Computed values

Formula	Space group	Case	expt.	Functional	Result
ZrNCl	-	sheet	-	r2SCAN	unit cell dimension a 3.615 Å; avg. NN distance r<sub>NN</sub> 2.344 Å; distance between the outermost atomic planes 6.231 Å; shortest bond length from Zr to its first coordination sphere 2.136 Å; longest Zr–X distance (X = first-shell neighbor) 2.168 Å
α-germanium(II) telluride	-	under biaxial strain of -0.5% in the (11-20) plane	unstrained GeTe (R3m): density 6.17 g/cm³ (single crystal, 298 K); unstrained GeTe (rhombohedral, R3m): a = 4.17, c = 10.66 Å	PBEsol	unit cell dimension a 4.150 Å; c-axis lattice parameter 10.43 Å; density 6.389 g/cm3; avg. NN distance r<sub>NN</sub> 2.824 Å; shortest bond length from Te to its first coordination sphere 2.824 Å; longest Te–X distance (X = first-shell neighbor) 3.118 Å
In<sub>3</sub>SbS<sub>2</sub>Se<sub>4</sub>	No. 8	ε_[100] = +1%, uniaxial	-	PBE+D3(BJ)	unit cell dimension a 6.976 Å; b 3.905 Å; c-axis lattice parameter 18.52 Å; density 5.569 g/cm3; avg. NN distance r<sub>NN</sub> 2.652 Å; shortest bond length from In to its first coordination sphere 2.528 Å
Tm3Mn4Ge4	Immm	-	-	PBE	unit cell dimension a 4.032 Å; b 7.100 Å; c-axis lattice parameter 13.48 Å
zirconium orthogermanate	No. 115	under an applied pressure of 3 GPa	-	PBEsol	unit cell dimension a 3.420 Å; c-axis lattice parameter 5.318 Å; density 6.081 g/cm3; avg. NN distance r<sub>NN</sub> 1.946 Å; shortest bond length from Ge to its first coordination sphere 1.914 Å; longest Ge–X distance (X = first-shell neighbor) 1.914 Å
Ba<sub>2</sub>SrTi<sub>3</sub>O<sub>9</sub>	No. 35	under biaxial strain of -1.2% in the (010) plane	-	PBEsol	unit cell dimension a 5.510 Å; b 16.83 Å; c-axis lattice parameter 3.950 Å; density 5.893 g/cm3; avg. NN distance r<sub>NN</sub> 2.086 Å; shortest bond length from O to its first coordination sphere 1.875 Å
FeAlO<sub>3</sub>	No. 155	-	-	PBEsol	unit cell dimension a 4.885 Å; c-axis lattice parameter 13.31 Å; density 4.738 g/cm3; avg. NN distance r<sub>NN</sub> 1.883 Å; shortest bond length from O to its first coordination sphere 1.854 Å; longest O–X distance (X = first-shell neighbor) 2.002 Å
tellurium	No. 12	-	Te (metallic, P3121): density 6.25 g/cm³ (293 K)	PBEsol	unit cell dimension a 7.528 Å; b 4.347 Å; c-axis lattice parameter 5.726 Å; density 6.784 g/cm3; avg. NN distance r<sub>NN</sub> 3.101 Å; lattice angle β of the conventional cell 90.05 degrees
Al2GaInO6	R3, No. 146	-	-	PBEsol	unit cell dimension a 5.008 Å; c-axis lattice parameter 13.56 Å; density 5.657 g/cm3; avg. NN distance r<sub>NN</sub> 1.913 Å; shortest bond length from O to its first coordination sphere 1.868 Å; longest O–X distance (X = first-shell neighbor) 2.132 Å
Na<sub>2</sub>ScNiF<sub>7</sub>	No. 74	-	a = 7.312, b = 10.328, c = 7.478 Å (powder, on the paper's own axes)	PBE+U	unit cell dimension a 7.423 Å; b 10.58 Å; c-axis lattice parameter 7.635 Å
MgZnF<sub>4</sub>	No. 141	under an applied pressure of 2.5 GPa	-	PBE	unit cell dimension a 5.001 Å; c-axis lattice parameter 10.00 Å; density 4.400 g/cm3; avg. NN distance r<sub>NN</sub> 2.158 Å; shortest bond length from F to its first coordination sphere 2.154 Å; longest F–X distance (X = first-shell neighbor) 2.539 Å
BiTaS<sub>2</sub>Se<sub>2</sub>	No. 8	ε_[010] = +3%, uniaxial	-	PBE+D3(BJ)	unit cell dimension a 12.17 Å; b 3.697 Å; c-axis lattice parameter 6.567 Å; density 6.950 g/cm3; avg. NN distance r<sub>NN</sub> 2.542 Å; shortest bond length from S to its first coordination sphere 2.309 Å